Simulation summary

compound  space group  system  functional  remark  result  lab value
lanthanum hafnium tantalum oxide LaHfTaO6  P-31c, #163  at T = 300 K  r2SCAN  -  lattice thermal conductivity 4.7 W/(m K); isotopically pure lattice thermal conductivity 4.7 W/(m K); lattice thermal conductivity in 100 nm grains 3.5 W/(m K); lattice thermal diffusivity 2.1 mm²/s; isochoric heat capacity 2.25 MJ/(m³ K); heat capacity weighted anharmonic linewidth percent of frequency 2.3  -
lithium strontium cobalt nitride LiSr2CoN2  P42/mnm, #136  -  r2SCAN  -  mean phonon frequency (Li) 350 cm-1; mean phonon frequency (Sr) 133 cm-1; mean phonon frequency (Co) 205 cm-1; mean phonon frequency (N) 406 cm-1  -
HfH2S  R3m, #160  at T = 300 K  r2SCAN  -  frequency below which heat is carried in 100 nm grains (50%) 110 cm-1; frequency below which heat is carried in 100 nm grains (90%) 171 cm-1  -
Dy2O2CN2  P-3m1, #164  at T = 600 K  r2SCAN  -  frequency below which heat is carried (50%) 77 cm-1; frequency below which heat is carried (90%) 171 cm-1  -
strontium manganese tungsten oxide Sr2MnWO6  P21/c, #14  -  r2SCAN+U  -  volume 13.0 Å³/atom  volume = 12.92 Å³/atom (diffraction)
lanthanum copper silicide LaCu2Si2  I4/mmm, #139  -  r2SCAN  -  phonon energy below which half of the resistivity at 77 K lies 13 meV  -
strontium silver iridium oxide Sr2AgIrO6  P-1, #2  -  r2SCAN  has imaginary modes  most imaginary phonon frequency -42 cm-1  -
CrSeS  P63mc, #186  at T = 300 K  r2SCAN+rVV10  -  lattice thermal conductivity 30 W/(m K); isotopically pure lattice thermal conductivity 32 W/(m K); lattice thermal conductivity in 100 nm grains 14 W/(m K); lattice thermal diffusivity 15 mm²/s; isochoric heat capacity 1.98 MJ/(m³ K); heat capacity weighted anharmonic linewidth percent of frequency 0.48  -
silver gallium aluminum selenide Ag2GaAlSe4  I-4, #82  -  r2SCAN+rVV10 and r2SCAN  -  strongest Raman line 177 cm-1; strongest Raman line percent of area 60; strongest Raman line efficiency 3100 ×10⁻⁹ per cm per sr; total Raman efficiency 5100 ×10⁻⁹ per cm per sr; mean electronic permittivity 6.84  -
Ca2W3O8  Cm  at 300 K  r2SCAN+U  -  lattice thermal conductivity (a) 7.3 W/(m K); lattice thermal conductivity (b) 11 W/(m K); lattice thermal conductivity (c) 13 W/(m K)  -
strontium palladium boride SrPd4B  Pnma, #62  -  r2SCAN  -  plasma energy 3.3 eV; root mean square Fermi speed 0.51 ×10⁶ m/s; coupling weighted logarithmic mean phonon energy 15 meV; coupling weighted root mean square phonon energy 26 meV; lambda times mean square phonon energy 140 meV²; phonon energy below which half of lambda lies 13 meV  -
beryllium tin antimonide BeSnSb2  I-42d, #122  electrons as charge carriers  r2SCAN + spin-orbit coupling  The undoped crystal's own electrons and holes change the coefficient by 10 μV/K or more up to 10¹⁹ per cm³ at 300 K, up to 10¹⁹ at 600 K and up to 10²⁰ at 900 K, and the second set's often at heavier doping and lower temperature too. Those values, of which some even have their sign reversed, hang on the gap, and on giving electrons and holes the same relaxation time. r2SCAN usually makes a gap too narrow. HSE06 gives these bands a gap of 0.37 eV  Seebeck coefficient at 900 K (doping 1e+18 per cm³) 3 μV/K; Seebeck coefficient at 900 K (doping 1e+19 per cm³) -33 μV/K; Seebeck coefficient at 900 K (doping 1e+20 per cm³) -163 μV/K; Seebeck coefficient at 900 K (doping 1e+21 per cm³) -97 μV/K  -
cerium(IV) orthosilicate  I41/amd, #141  electrons as charge carriers  r2SCAN + spin-orbit coupling  The undoped crystal's own electrons and holes change the coefficient by 10 μV/K or more up to 10¹⁸ per cm³ at 900 K, and the second set's often at heavier doping and lower temperature too. Those values hang on the gap, and on giving electrons and holes the same relaxation time. r2SCAN usually makes a gap too narrow. HSE06 gives these bands a gap of 3.09 eV; The electrons are so heavy that they may hop rather than move in bands, which the calculation assumes  highest power factor over relaxation time (300 K) 6.0 ×10¹⁰ W/(m K² s); highest power factor over relaxation time (600 K) 4.3 ×10¹⁰ W/(m K² s); highest power factor over relaxation time (900 K) 3.2 ×10¹⁰ W/(m K² s)  -
barium magnesium orthosilicate  P63, #173  -  r2SCAN  without LO-TO splitting  top optical phonon 988 cm-1  -
lanthanum zinc fluoride LaZnF5  C2/c, #15  -  r2SCAN  -  rms displacement along one axis at 0 K (La) 0.035 Å; rms displacement along one axis at 0 K (Zn) 0.042 Å; rms displacement along one axis at 0 K (F) 0.075 Å  -
Al2CS  P-4m2, #115  at T = 600 K  r2SCAN  -  frequency below which heat is carried (50%) 146 cm-1; frequency below which heat is carried (90%) 271 cm-1  -